Compound & Space group & Case & experiment & Theory & Remark & Result \\
\hline
Si$_{5}$GeN$_{8}$ & Pm & +1.2% uniaxial deformation along [010] & - & GFN1-xTB (tight binding) & - & conduction-band effective mass 0.88 mₑ \\
HfN & P6$_{3}$/mmc & starting prototype: NiAs & - & RPBE & doubtful: it includes the strain energy of another functional's geometry & relative energy vs. the P63/mmc polymorph 322.0 meV per atom \\
SnCd2Se3 & I4/mmm & +1.2% biaxial strain in the (100) plane & - & PBE & - & atomic volume 25.4 A^3/atom \\
Pb$_{4}$SnSe$_{5}$ & I4/mmm & - & - & PBEsol & - & enthalpy of formation -0.52 eV atom⁻¹ \\
cubic Rb$_{2}$S & - & - & - & PBEsol & - & minimum optical phonon frequency ω$_{min}$ at the Γ point (imaginary modes negative) 82.31 cm⁻¹; mean electronic dielectric constant ε$_{∞}$ 3.267; n$_{avg}$ (long-wavelength limit, mean over directions) 1.808; linear birefringence (e-ray index minus o-ray index) 0.000 \\
Hg$_{3}$Bi$_{2}$S$_{2}$Cl$_{8}$ & C2/m & -3% (001) biaxial strain, out-of-plane dimension fixed & unstrained Hg3Bi2S2Cl8 (C2/m): band gap = 3.26 eV (optical measurement) & PBE0@PBE & - & calculated band gap 4.85 eV \\
Mo$_{6}$BC$_{3}$ & Amm2 & - & - & r²SCAN & - & atomic volume 11.1 A^3/atom \\
chalcopyrite CdGeP$_{2}$ & I$\bar{4}$2d & - & volume = 22.15 Å³/atom (diffraction) & PBE & - & atomic volume 23.4 A^3/atom \\
K4SnP2 & R-3m & - & - & PBEsol+D3 & - & average DOS within approximately ±0.2 eV of the Fermi level 0.835 states/eV per atom \\
rock-salt MgS & Fm$\bar{3}$m & -1% uniaxial deformation along [001] & unstrained MgS (cubic, Fm-3m): density = 2.68 g/cm³ (theoretical density) & PBEsol & - & density 2.712 g/cm³; mean nearest-neighbour distance 2.563 angstrom; distance from sulfur to the closest atom in its first coordination shell 2.563 angstrom; longest S–neighbour distance in the first coordination sphere 2.595 angstrom; average lateral strain 0.217 % \\
Sn$_{3}$Si$_{5}$ & P3m1 & - & - & GFN1-xTB (tight binding) & - & incompressibility 66 GPa \\
Ga$_{3}$Al$_{2}$N$_{2}$As$_{3}$ & R3m & - & - & MACE-MPA-0 (machine-learned potential) & - & minimum optical phonon frequency ω$_{min}$ at the Γ point (imaginary modes negative) 42.95 cm⁻¹ \\
KO$_{3}$Br & R3m & (0001) biaxial strain, ε = -1% & - & PBEsol+D3 & doubtful: it relaxed to a cell whose proportions differ from the given one's by over 8% & calculated band gap 2.84 eV \\
ZrC & Fm$\bar{3}$m & fixed TaC cell & unstrained ZrC (Fm-3m): shear modulus = 162 GPa, C11 = 470 GPa (roughly, at room temperature, from phonon dispersion curves), C12 = 100 GPa (roughly, at room temperature, from phonon dispersion curves), C44 = 160 GPa (roughly, at room temperature, from phonon dispersion curves); unstrained ZrC (cubic, Fm-3m): Young's modulus = 390 GPa (300 to 700 K) & r2SCAN+rVV10 & - & average DOS within approximately ±0.2 eV of the Fermi level 0.122 states/eV per atom; Hill shear modulus 238.6 GPa; E$_{Hill}$ 601.5 GPa; elastic stiffness constant C$_{11}$ 882.0 GPa; elastic stiffness constant C$_{12}$ 186.8 GPa; elastic stiffness constant C$_{44}$ 184.7 GPa \\
AuAlSe$_{2}$ & P3m1 & - & - & PBEsol & - & density 6.421 g/cm³; mean nearest-neighbour distance 2.437 angstrom; unit-cell edge length a 4.127 angstrom; average distance from the Al site to its 4 nearest neighbors 2.507 angstrom \\
W2TeSe3 & - & sheet & - & r²SCAN & - & calculated minimum vertical band gap 1.511 eV \\
IrCuF8 & Imm2 & -2.25% uniaxial strain along [100] & - & PBEsol & - & unit-cell edge length a 6.256 angstrom; unit-cell edge length b 7.463 angstrom; lattice parameter c 5.646 angstrom; density 5.136 g/cm³; mean nearest-neighbour distance 1.839 angstrom; distance from iridium to the closest atom in its first coordination shell 1.860 angstrom \\
Hf$_{3}$Zr$_{3}$N$_{4}$ & C2/m & +3% uniaxial deformation along [001] & - & PET-OMAD-S (machine-learned potential) & - & atomic volume 14.1 A^3/atom \\
W$_{2}$SSe$_{3}$ & P2/m & - & - & HSE06@PBE & - & calculated minimum vertical band gap 1.605 eV \\
TaNbP2 & Pmm2 & -1% biaxial strain in the (001) plane & - & LDA & doubtful & average DOS within approximately ±0.2 eV of the Fermi level 0.111 states/eV per atom \\
WPtPd & Imm2 & - & - & PBEsol & - & longest W–neighbour distance in the first coordination sphere 2.768 angstrom \\
Fe$_{2}$CoPd$_{2}$Ni$_{3}$ & C2/m & - & - & PBE & - & average DOS within approximately ±0.2 eV of the Fermi level 0.712 states/eV per atom; spin polarization P close to the Fermi level -60.74 %; max. atomic spin moment m$_{s}$ 2.947 μ_B \\
LiGaF$_{4}$ & P$\bar{4}$3m & - & - & PBE & - & ν$_{VRH}$ 0.351 \\
CdSe & P3$_{2}$21 & fixed HgSe cell & unstrained CdSe (wurtzite, P63mc): bulk modulus = 53 GPa & PET-OMAD-S+D3(BJ) (machine-learned potential) & - & incompressibility 34 GPa \\